Ni2Al [I4/mcm, tetragonal], under an applied pressure of 8 GPa by HSE06 => average volume per atom 11.4 Å³/atom
CsRbK2Cd4As4 [C2/m, monoclinic] by PBEsol => E_f -0.38 eV/atom
MgLaScCd [F-43m, cubic], uniaxial strain ε = +2% along [100] by r2SCAN => N(E) within ~0.2 eV of E_F 1.119 states/eV per atom, average Fermi velocity 2.548 10⁵ m/s, strain energy per atom 1.839 meV/atom, uniaxial stress (+ tensile, − compressive) 1.187 GPa
Rh2Ni3 [Immm, orthorhombic], biaxial ε_∥ = -1%, (100) plane by r2SCAN+rVV10 => magnetic moment 0.90 μB per atom
Pt5Cu [P4/mmm, tetragonal] by r2SCAN => N(E) within ~0.2 eV of E_F 1.403 states/eV per atom, Drude plasma energy ħω_p averaged over directions 6.823 eV, ħω_p,ab 7.254 eV, c-axis Drude plasma frequency 5.867 eV, (ρλ)_avg over directions 5.284 10⁻¹⁶ Ω m², (ρλ)_ab 4.659 10⁻¹⁶ Ω m²
ordered In0.5Ga0.5P [R-3m, rhombohedral] by HISS => calculated energy gap 0.95 eV; vs measured: In0.5Ga0.5P (alloy, F-43m): band gap = 1.9 eV (295 K)
Ca2Mg2Au4AlGa [C222, orthorhombic], biaxial ε_∥ = -1.5%, (010) plane by r2SCAN => unit-cell edge length a 5.834 angstrom, b 12.25 angstrom, unit cell dimension c 5.832 angstrom, mass per unit volume 8.075 g/cm3, nearest-neighbor distance averaged over all atoms 2.750 angstrom, minimum distance from Al to its nearest neighbors 2.618 angstrom
GeF2 [P2_12_12_1, orthorhombic] by LDA => average volume per atom 13.8 Å³/atom; vs measured: volume = 16.73 Å³/atom (diffraction)